First-principles data

* LiNbS3 (space group R3c): MACE-MPA-0 (machine-learned potential) (remark: without LO-TO splitting) highest Γ-point phonon frequency 415 cm⁻¹
* InGa2AlSb2As2 (space group Cm), -2% uniaxial strain along [001]: DFT-r2SCAN (remark: without LO-TO splitting) highest Γ-point phonon frequency 345 cm⁻¹
* PbCdSn2Se4 (space group P2/m), -0.8% biaxial strain in the (001) plane: BEEF-vdW (remark: without LO-TO splitting) highest Γ-point phonon frequency 147 cm⁻¹
* double perovskite strontium aluminum niobate, +1.6% uniaxial strain along [110]: r2SCAN+D3(BJ)-ATM (remark: without LO-TO splitting) highest Γ-point phonon frequency 847 cm⁻¹
* GeSi3Sn4 (space group R3m), +2.25% shear strain between [1-100] and [0001]: DFT-r2SCAN (remark: without LO-TO splitting) highest Γ-point phonon frequency 450 cm⁻¹
* K2Mg2O7Si2 (space group P-31m), at 1.5 GPa: DFT-PBEsol (remark: without LO-TO splitting) highest Γ-point phonon frequency 928 cm⁻¹
* H4KPt2Rb3 (space group P-4m2), -2.4% uniaxial strain along [100], other dimensions held: DFT-PBEsol (remark: without LO-TO splitting) highest Γ-point phonon frequency 2010 cm⁻¹
* cesium hexafluoroaurate(V) (CsAuF6) (space group R-3m), -1% biaxial strain in the (0001) plane: PBE0-1/3+SOC (remark: without LO-TO splitting) highest Γ-point phonon frequency 658 cm⁻¹; vs expt.: unstrained CsAuF6 (R-3): highest zone-centre phonon = 640 cm⁻¹ (powder, infrared absorption)
* AgAuN4Te2 (space group P-1), -0.75% uniaxial strain along [010]: rVV10 (remark: without LO-TO splitting) highest Γ-point phonon frequency 2294 cm⁻¹
* CdMg3O4 (space group Pmmm): DFT-r2SCAN (remark: without LO-TO splitting) highest Γ-point phonon frequency 590 cm⁻¹
* NbRuSi (space group P-6m2): rev-vdW-DF2 (remark: without LO-TO splitting) highest Γ-point phonon frequency 360 cm⁻¹
* Sn2GeSe3 (space group P3m1): DFT-r2SCAN (remark: without LO-TO splitting) highest Γ-point phonon frequency 186 cm⁻¹
* LaMn2Si2 (space group I4/mmm): DFT-HSE06 (remark: doubtful; without LO-TO splitting) highest Γ-point phonon frequency 354 cm⁻¹
* MgCd2S3 (space group P-3m1), -1.5% biaxial strain in the (0001) plane: DFT-PBEsol (remark: without LO-TO splitting) highest Γ-point phonon frequency 326 cm⁻¹
* B2Co2Hf (space group I4/mmm): MACE-MPA-0 (machine-learned potential) (remark: without LO-TO splitting) highest Γ-point phonon frequency 509 cm⁻¹
* BiF5OTl2 (space group I4mm): SevenNet-0 (machine-learned potential) (remark: without LO-TO splitting) highest Γ-point phonon frequency 616 cm⁻¹
* Cd2MgO4Zn (space group R3m), +5.4% shear strain between [0001] and [11-20]: DFT-r2SCAN (remark: without LO-TO splitting) highest Γ-point phonon frequency 612 cm⁻¹
* Al5AsSb4 (space group R3m): HSEsol (remark: without LO-TO splitting) highest Γ-point phonon frequency 368 cm⁻¹
* YNiHgGe2 (space group I-4m2), on the lattice of YNiHgSi2: HISS (remark: without LO-TO splitting) highest Γ-point phonon frequency 336 cm⁻¹
* EuFLiS (space group P4/nmm): SevenNet-l3i5 (machine-learned potential) (remark: without LO-TO splitting) highest Γ-point phonon frequency 415 cm⁻¹
* barium silicofluoride (BaSiF6) (space group R-3m), +3% uniaxial strain along [0001], other dimensions held: DFT-r2SCAN (remark: without LO-TO splitting) highest Γ-point phonon frequency 707 cm⁻¹
* CrNi (space group P4/mmm): HISS (remark: without LO-TO splitting) highest Γ-point phonon frequency 339 cm⁻¹
* NaGeSb (space group P63mc), +2% biaxial strain in the (0001) plane: DFT-PBEsol (remark: without LO-TO splitting) highest Γ-point phonon frequency 209 cm⁻¹
* In3AlPSb3 (space group Amm2): DFT-PBEsol (remark: without LO-TO splitting) highest Γ-point phonon frequency 321 cm⁻¹